Simulation summary

Q: What does PET-OMat-S (machine-learned potential) give for HfZr2NbO8 [I-42m]?
A: The volume is 11.3 Å³/atom.

Task: estimate the MEAM (force field) result for PtFe [R-3m].
Answer: volume 13.5 Å³/atom
As measured, PtFe (P4/mmm) has a volume of 13.70 Å³/atom (diffraction).

Task: estimate the DFT (r2SCAN) result for 27R-SiC [R3m] (+3% biaxial strain in the (0001) plane).
Answer: volume 10.9 Å³/atom
In experiments on unstrained SiC (27-layer polytype, R3m), the volume is 10.34 Å³/atom (diffraction).

Task: estimate the DFT (PBE) result for Ag2InGaS4 [I-4] (at 1 GPa).
Answer: volume 23.3 Å³/atom

Task: estimate the DFT (PBE) result for ordered Ge0.75Si0.25 [P-6m2] (-2% uniaxial strain along [0001]).
Answer: volume 22.7 Å³/atom

Task: estimate the rev-vdW-DF2 result for CdSiAsCl [P3m1].
Answer: volume 25.6 Å³/atom

Q: What does PET-OMat-S (machine-learned potential) give for PtPdSi [I-4m2] (remark: doubtful)?
A: The volume is 15.7 Å³/atom.

Q: What does PET-OMat-S (machine-learned potential) give for CoPd2Ni3 [Amm2] (-1.2% biaxial strain in the (001) plane)?
A: The volume is 12.3 Å³/atom.

Q: What does DFT (PBE) give for ordered GaP0.5As0.5 [Pmc21]?
A: The volume is 22.2 Å³/atom.

Task: estimate the DFT (PBE) result for GaSnAs2 [R-3m] (at 7.5 GPa).
Answer: volume 20.0 Å³/atom

Q: What does DFT (PBEsol) give for Hf3Co3Ge2Si [P-6]?
A: The volume is 14.4 Å³/atom.

Q: What does PET-OMat-S (machine-learned potential) give for monoclinic NaOH (-3% uniaxial strain along [100])?
A: The volume is 11.0 Å³/atom.
As measured, unstrained NaOH (P21/m) has a volume of 10.98 Å³/atom (diffraction).

Q: What does DFT (PBE) give for IrPtSi4 [R-3m] (at 2 GPa)?
A: The volume is 15.7 Å³/atom.

Task: estimate the DFT-LDA result for Sb2RuCoO6 [P4mm] (remark: doubtful).
Answer: volume 11.4 Å³/atom

Task: estimate the PBE+D3(BJ) result for CuS2 [Pa-3] (started as P21).
Answer: volume 15.7 Å³/atom
In the lab, CuS2 (Pa-3) shows a volume of 16.17 Å³/atom (diffraction).

Q: What does revTPSS give for Mg3O2Se [P-3m1]?
A: The volume is 12.9 Å³/atom.

Q: What does rigid-ion Morse (force field) give for ZrGeO4 [I-4m2] (at 6 GPa) (remark: doubtful: it relaxed to a cell whose proportions differ from the given one's by over 8%)?
A: The volume is 12.0 Å³/atom.
Measurements on ZrGeO4 (I41/a) at ambient pressure find a volume of 10.41 Å³/atom (diffraction).

Q: What does DFT (PBE) give for tetragonal BaTiO3 (-0.75% biaxial strain in the (100) plane)?
A: The volume is 13.4 Å³/atom.
In the lab, unstrained BaTiO3 (P4mm) shows a volume of 12.85 Å³/atom (diffraction).

Q: What does rigid-ion Morse (force field) give for ilmenite-type MnGeO3 (-3.6% uniaxial strain along [0001])?
A: The volume is 10.3 Å³/atom.
In the lab, unstrained MnGeO3 (Pbca) shows a volume of 12.07 Å³/atom (diffraction).

Q: What does optB88-vdW give for zinc-blende SiGe [F-43m]?
A: The volume is 22.2 Å³/atom.

Task: estimate the DFT (PBEsol) result for La2FeAlO6 [P4/mmm].
Answer: volume 10.9 Å³/atom

Q: What does revPBE give for Bi2ScAlO6 [P4/mmm]?
A: The volume is 12.5 Å³/atom.

Q: What does DFT (PBEsol) give for Sn3Ge2Si [Cm] (-2.4% uniaxial strain along [100])?
A: The volume is 27.5 Å³/atom.

Q: What does SevenNet-0+D3(BJ) (machine-learned potential) give for wurtzite InAs [P63mc]?
A: The volume is 28.4 Å³/atom.
Experimentally, InAs (F-43m) has a volume of 27.79 Å³/atom (diffraction).